Within DFT-LDA, the Y$_{6}$AsN$_{2}$S$_{2}$ (110) surface (C2/m) (10.6 Å film) is found to have a density of states within about 0.2 eV of the Fermi energy of 0.514 states/eV per atom.

Within rev-vdW-DF2, 1T-titanium(IV) sulfide (P$\bar{3}$m1) is found to have a density of states within about 0.2 eV of the Fermi energy of 0.177 states/eV per atom and a mean Fermi speed of 2.944 10⁵ m/s.

Within BEEF-vdW, Sn substituting for As (site 1 of 3) in Pb2As3O6Br (P21/m) (1 in 12) is found to have a total magnetic moment per cell of 1 Bohr magnetons and a maximum atom-resolved spin moment of 0.319 Bohr magnetons.

P substituting for C (next to 2 Nb, 2 Ta and 2 Ti) in Ti2TaNbC4 (I4/mmm) (1 in 16) was studied in r2SCAN+rVV10+SOC, where its substitutional energy equals 1.9 eV.

Within HSE06+D3(BJ), Va$_{Te}^{×}$ (site 5 of 5) in Ti$_{4}$HfTe$_{10}$ (P$\bar{3}$m1) (45-atom cell, from the pure elements) (remark: doubtful: it includes the strain energy of another functional's geometry) is found to have a formation energy of 3.0 eV.

Ir4NiPd4 (Imm2) was studied in r2SCAN meta-GGA, where its theoretical density equals 16.42 g/cm^3, its avg. NN distance r$_{NN}$ equals 2.650 angstrom, its cell length a equals 3.829 angstrom, its length of lattice vector b equals 8.101 angstrom, its lattice parameter c equals 8.171 angstrom and its Ni–neighbour distance averaged over the 12 closest atoms equals 2.692 angstrom.

The (100) surface of Au3CuIn (Pmmn) (8.3 Å film) was studied in MS-B86bl, where its work function Φ equals 4.4 eV.

the Zn$_{6}$La$_{2}$Ge$_{3}$ (10$\bar{1}$0) surface (P$\bar{6}$2m) (19.7 Å film) was studied in MACE-MPA-0 (machine-learned potential), where its surface energy σ equals 0.9 J/m2.

Within GGA-PBEsol, Ca3Pd4Sn2 (C2/m) is found to have a bulk modulus B$_{0}$ of 68 GPa.

Within r2SCAN meta-GGA, Zr$_{Lu}$ in Ga$_{12}$NiLu$_{4}$ (Im$\bar{3}$m) (1 in 8) is found to have a density of states within about 0.4 eV of the Fermi energy of 0.261 states/eV per atom.

Within GGA-PBEsol, Nb2CoPt (P4/mmm) is found to have a cell length a of 3.886 angstrom and a lattice parameter c of 3.908 angstrom.

The (010) surface of LaCuO3 (Pbcm) (12.6 Å film) was studied in GGA-PBEsol, where its IP equals 4.7 eV.

The (10-11) surface of SrOs2O6 (P-31m) (13.6 Å film) was studied in HISS+SOC (remark: doubtful: it includes the strain energy of another functional's geometry), where its surface energy σ equals 0.4 J/m2.

Within DFT-LDA, CaCu2O3 (Pmmn) is found to have a calculated band gap E$_{g}$ of 0.0 eV.

Within PET-MAD-S 1.6 (machine-learned potential), RhTi$_{5}$Sb$_{2}$ (I4/mcm) is found to have an average volume per atom of 18 A^3/atom. Experiment gives RhTi5Sb2 (I4/mcm) a volume of 18.26 Å³/atom (diffraction).

the PtTi$_{6}$Ge$_{2}$ (10$\bar{1}$0) surface (P$\bar{6}$2m) (18.6 Å film) was studied in GGA-PBEsol, where its density of states within about 0.2 eV of the Fermi energy equals 1.143 states/eV per atom.

the AlBaSiF (100) surface (P4/nmm) (12.6 Å film) was studied in r2SCAN+SOC, where its conduction band minimum below the vacuum level equals 3.2 eV.

Within r2SCAN meta-GGA, Ga$_{Si}$ (12-fold site) in C49 titanium disilicide (1 in 36) is found to have a cell length a of 3.533 angstrom, a length of lattice vector b of 13.51 angstrom, a lattice parameter c of 3.571 angstrom, an average distance from the impurity site to the 12 nearest atoms of 2.774 angstrom and a relative variation of the volume per atom of 0.318 %.

Within HSE06 hybrid DFT, Sb$_{Si}$ in HgCu$_{2}$SiS$_{3}$Te (Cm) (1 in 4) (remark: doubtful: a missing or small moment may come from starting with too little spin, or none) is found to have a substitutional energy of 2.3 eV.

Within SOGGA, C$_{P}$ in Li$_{5}$PS (P4/mmm) (1 in 8) is found to have a total magnetic moment per cell of 0.999 Bohr magnetons and a maximum atom-resolved spin moment of 0.242 Bohr magnetons.

Ag$_{Pd}$ in NiPdSr$_{6}$ (P$\bar{3}$1c) (1 in 4) was studied in vdW-DF3-opt2 (remark: doubtful: it includes the strain energy of another functional's geometry), where its substitutional energy equals 0.9 eV.

Si$_{Co}^{×}$ in ThCr2Si2-type Co$_{2}$LaSi$_{2}$ (25-atom cell) was studied in SCAN, where its density of states within about 0.4 eV of the Fermi energy equals 0.601 states/eV per atom.

Within GGA-PBEsol, Y$_{Cu}^{×}$ in CuPt$_{2}$Y (P4/mmm) (32-atom cell, from the pure elements) is found to have a formation energy of 0.4 eV.

Br$_{Se}$ in CuSc$_{2}$Se$_{4}$ (I4$_{1}$/amd) (1 in 16) was studied in DFT-LDA, where its density of states within about 0.4 eV of the Fermi energy equals 0.431 states/eV per atom.

the In$_{3}$Pt$_{2}$ (0001) surface (P$\bar{3}$m1) (5.5 Å film) was studied in DFT-LDA (remark: doubtful: it includes the strain energy of another functional's geometry), where its surface energy σ equals 1.2 J/m2.

Cu$_{Si}$ in Al$_{4}$PtSi (P4/mmm) (1 in 4) was studied in GGA-PBEsol, where its density of states within about 0.4 eV of the Fermi energy equals 0.269 states/eV per atom.

the Al$_{6}$RhGe$_{2}$ (10$\bar{1}$0) surface (P$\bar{6}$2m) (17.5 Å film) was studied in GGA-PBEsol, where its surface energy σ equals 0.9 J/m2.

Within r2SCAN+D3(BJ)-ATM, the Zr$_{3}$Te (110) surface (P4/mmm) (7.8 Å film) is found to have a surface energy σ of 1.5 J/m2.

Mo$_{3}$S$_{5}$Te (Cm) was studied in HSE06+D3, where its calculated band gap E$_{g}$ equals 1.5 eV.

Within AM05, Co$_{Si}$ (site 1 of 3) in pentatantalum trisilicide (Ta$_{5}$Si$_{3}$) (Fmmm) (1 in 12) (remark: doubtful: it includes the strain energy of another functional's geometry) is found to have a substitutional energy of 1.8 eV.

Within SOGGA, Fe2HfF8 (I-42m) is found to have a maximum atom-resolved spin moment of 3.667 Bohr magnetons.

Within r2SCAN meta-GGA, TaHfBa$_{2}$O$_{6}$ (Fm$\bar{3}$m) is found to have a cell length a of 8.267 angstrom.